First-principles data

- rhombohedral Cu [R-3m]: TM V/N 11.3 A^3/atom [measured: Cu (Fm-3m): volume 11.60 Å³/atom (diffraction)]
- rhombohedral GaS [R3m], (0001) in-plane biaxial strain of -1.5%: PET-OMat-S+D3(BJ) (machine-learned potential) V/N 20.9 A^3/atom [measured: unstrained GaS (P63/mmc): volume 21.57 Å³/atom (diffraction)]
- trigonal MgBeZn2S4 [P3m1]: PBEsol+U V/N 18.5 A^3/atom
- monoclinic Cu5Sn [C2/m]: DFT (PBEsol) V/N 13.0 A^3/atom
- TiSn3Se8 [P2/m], +3.6% uniaxial strain along [100]: r²SCAN+D3(BJ) V/N 25.6 A^3/atom
- monoclinic AlInNb2O8 [Cm]: PET-OMAD-S (machine-learned potential) V/N 13.1 A^3/atom
- Ba2CuAgGe6 [Amm2]: PET-MAD-S 1.6 (machine-learned potential) V/N 22.1 A^3/atom
- V3S2 [I4/mmm]: r²SCAN+rVV10 V/N 14.6 A^3/atom
- Rb2SrCdCl6 [Fm-3m]: DFT (PBEsol) V/N 31.0 A^3/atom
- monoclinic ZnSiPSb [Cc], (001) in-plane biaxial strain of -0.75%: DFT (PBEsol) V/N 22.3 A^3/atom
- rhombohedral MoCu2 [R-3m]: HSE06 hybrid DFT V/N 13.4 A^3/atom
- monoclinic Sc6N3SO2 [C2/m]: MACE-MPA-0 (machine-learned potential) V/N 12.2 A^3/atom
- orthorhombic ScVO2Br2 [Pmm2]: rVV10 V/N 19.3 A^3/atom
- Cr2Co [Fd-3m]: mBEEF V/N 10.9 A^3/atom
- KNa2POS3 [Cm]: DFT-LDA V/N 20.2 A^3/atom
- FeB-type HfSi [Pnma]: r²SCAN+SOC V/N 16.9 A^3/atom [measured: volume 16.97 Å³/atom (diffraction)]
- tetragonal MgGaP [P4/nmm]: HSE06 hybrid DFT V/N 19.5 A^3/atom
- CaBi2O6 [P-31m], -1% biaxial strain in the (0001) plane: DFT (PBEsol) V/N 14.6 A^3/atom
- chalcopyrite CdSiP2, 1 GPa: DFT (PBEsol) V/N 20.7 A^3/atom
- rhombohedral Cu5Ge [R32]: MACE-MPA-0 (machine-learned potential) V/N 12.5 A^3/atom
- K2CoF2Br2 [C2/m], +1% biaxial strain in the (001) plane: DFT (PBEsol) (remark: doubtful: the cell isn't fully relaxed) V/N 22.3 A^3/atom
- monoclinic Sc5Nb2O12 [C2/m]: r²SCAN+D3(BJ) V/N 11.5 A^3/atom
- trigonal Ac2O3 [P-3m1], 4 GPa: PBEsol+SOC V/N 17.1 A^3/atom [measured: Ac2O3 (P-3m1) at ambient pressure: volume 18.16 Å³/atom (diffraction)]
- tetragonal Ag5Cu [P4/mmm]: TM V/N 15.9 A^3/atom
- Zn2SiO4-II: r2SCAN meta-GGA V/N 11.3 A^3/atom [measured: Zn2SiO4 (R-3): volume 12.42 Å³/atom (diffraction)]
- monoclinic Cd2Hg2Se3Te [Pm]: vdW-DF2 V/N 34.9 A^3/atom
- alpha-Li2O, (110) in-plane biaxial strain of -3%: DFT-LDA V/N 7.2 A^3/atom [measured: unstrained Li2O (Fm-3m): volume 8.22 Å³/atom (diffraction)]
- Ca2Hg2SiGe [P-6m2]: DFT-LDA V/N 22.1 A^3/atom
- rock-salt CaTe: DFT (PBEsol) V/N 31.2 A^3/atom [measured: volume 31.93 Å³/atom (diffraction)]
- monoclinic Zn3Al [C2/m]: r²SCAN-L V/N 15.0 A^3/atom
- RbBaCO3F [P-6m2]: SevenNet-0+D3(BJ) (machine-learned potential) V/N 19.4 A^3/atom
- tetragonal CsC2 [I4/mmm]: MS-PBEl V/N 33.0 A^3/atom